DFT results

1. α-BeSO4, biaxial ε∥ = -2.4%, (001) plane: PBEsol volume 11.4 Å³/atom [experiment: unstrained BeSO4 (I-4): volume 11.59 Å³/atom (diffraction)]